potassium trichloride in R-3m by GGA-PBEsol → volume 38 Å³ per atom
TeS2 in R-3m by r2SCAN+D3(BJ) → calculated band gap 0.5 eV
KAgSe in P4/nmm, +5.4% shear strain between [001] and [110] by HSE06 → mean distance to the nearest neighbour 2.966 Å, shortest distance from Se to its first shell of neighbours 2.794 Å, longest distance from Se to its first shell of neighbours 2.825 Å
Fe2RuAl3 in P4/mmm by AM05 (remark: doubtful: it includes the strain energy of another functional's geometry) → formation energy -0.4 eV per atom
Ta2PdSb3 in P-4m2 by GGA-PBEsol → formation energy -0.2 eV per atom
Ca3Al2O6 in I4/mmm by HSE06 → volume 11 Å³ per atom [measured: Ca3Al2O6 (Pm-3m): volume = 13.43 Å³/atom (diffraction)]
V3Se2 in I4/mmm, on the lattice of V3Te2 by rVV10 → lowest optical phonon at the zone centre (negative if imaginary) 37.08 cm⁻¹
ordered P2Se0.25S0.75 in P1 by r2SCAN+D3(BJ) → hole mass (harmonic mean over directions) 0.634 m_e, highest zone-centre vibration of the computed cell 526.1 cm⁻¹, energy of mixing from P2Se and P2S in the C2/m structure 0.438 meV/atom
Ga4NP2As in Pmm2 by r²SCAN → density of states within about 0.4 eV of the Fermi level 0.020 states/eV per atom, highest zone-centre vibration of the computed cell 556.4 cm⁻¹
Mo6GeSi2 in P-62m by PET-OMat-S (machine-learned potential) → elastic constant C44 101.2 GPa, Poisson's ratio (Hill average) 0.370, longitudinal speed of sound in a polycrystal 6.005 km/s, transverse speed of sound in a polycrystal 2.730 km/s, elastic Debye temperature 371.6 K
GaAl2N3 in I-4m2, +2.4% uniaxial strain parallel to [100] by B3LYP → calculated band gap 4.9 eV [measured: GaAl2N3 (alloy, P63mc): band gap = 4.87 eV (film, optical transmittance and reflectance)]
CaPd2Sn in P4/mmm by GGA-PBEsol → lowest optical phonon at the zone centre (negative if imaginary) 55.62 cm⁻¹, resistivity from phonons at 300 K (in the basal plane) 18.28 μΩ cm, resistivity from phonons at 300 K (along c) 14.31 μΩ cm, electron-phonon coupling constant λ 0.448, electrons' mean free path at 300 K 9.627 nm
Au3Ga3SSe5 in Cm by BEEF-vdW (remark: doubtful: it includes the strain energy of another functional's geometry) → formation energy -0.2 eV per atom
RbCrS2 in R3m by LDA → net magnetic moment 0.8 μB per atom
Ag2MgI4 in P-42m by TM → mean electron effective mass 0.26 electron masses
ordered In0.4Al0.6P in I-4m2 by r²SCAN → lowest optical phonon at the zone centre (negative if imaginary) 62.10 cm⁻¹, mean lattice thermal conductivity at 300 K 31.16 W/(m K), lattice thermal conductivity across the c axis at 300 K 37.87 W/(m K), mean lattice thermal conductivity at 300 K with a single isotope of each element 31.22 W/(m K)
LaTi2MgC in P4/mmm by GGA-PBEsol → lowest optical phonon at the zone centre (negative if imaginary) 67.61 cm⁻¹
PtCuAg2 in P4mm by EAM (force field) (remark: doubtful: it relaxed to a cell whose proportions differ from the given one's by over 8%; without LO-TO splitting) → highest zone-center phonon frequency 209 cm⁻¹
MgMnC2O6 in R-3, (10-10)-plane biaxial strain: -1% by r²SCAN → net magnetic moment 0.5 μB per atom
Ni3SnN in Pm-3m, (111)-plane biaxial strain: -1.5% by GGA-PBEsol → calculated band gap 0.0 eV
ordered In0.25Al0.75P0.5As0.5 in Cm by LDA (remark: doubtful: it includes the strain energy of another functional's geometry) → formation energy -0.4 eV per atom
AgCNS in R3m by DD-RSH-CAM → calculated band gap 4.8 eV [measured: AgCNS (C2/c): band gap = 3.4 eV (powder, nanostructure, diffuse reflectance)]
IrSnSe4 in C2/m, (100)-plane biaxial strain: -1.6% by rVV10 → volume 24 Å³ per atom
ordered PbZnS0.5TeSe0.5 in Pm by r²SCAN → formation energy -0.5 eV per atom
ordered AlP0.5As0.25Sb0.25 in Pmm2 by r²SCAN → formation energy -0.6 eV per atom
VInO2 in R-3m by HISS → volume 13 Å³ per atom
L21 MnPd2In, (001) plane strained biaxially by +1.5%, remaining dimensions unchanged by PBEsol+DMFT → largest lasting moment of a d shell in the paramagnet 4.047 μB, largest instantaneous moment of a d shell 4.121 μB
BaSiN2 in I-42d, (110) plane strained biaxially by +2.4%, remaining dimensions unchanged by HSE06 → calculated smallest direct gap 3.616 eV, energy relative to the unstrained cell 15.01 meV/atom, mean in-plane stress, positive in tension 6.656 GPa [measured: unstrained BaSiN2 (Cmce): band gap = 4.1 eV (powder, diffuse reflectance)]
Sc3Zr in Pmm2 by r²SCAN → electron-phonon coupling constant λ 0.601, electrons' mean free path at 300 K 1.629 nm
MoRu4Co in R3, (0001) plane strained biaxially by +1.6%, remaining dimensions unchanged by r²SCAN (remark: without LO-TO splitting) → highest zone-center phonon frequency 231 cm⁻¹
KInO2 in P-3m1 by GGA-PBEsol → lowest optical phonon at the zone centre (negative if imaginary) 77.19 cm⁻¹, mean electronic relative permittivity 3.892, long-wavelength refractive index (mean over directions) 1.973, birefringence (extraordinary less ordinary index) -0.150
NbNi3 in Pm-3m by RPA@PBEsol (remark: doubtful: it includes the strain energy of another functional's geometry) → formation energy -0.1 eV per atom [measured: NbNi3 (Pmmn): formation enthalpy = -127.2 kJ/mol (powder, calorimetry)]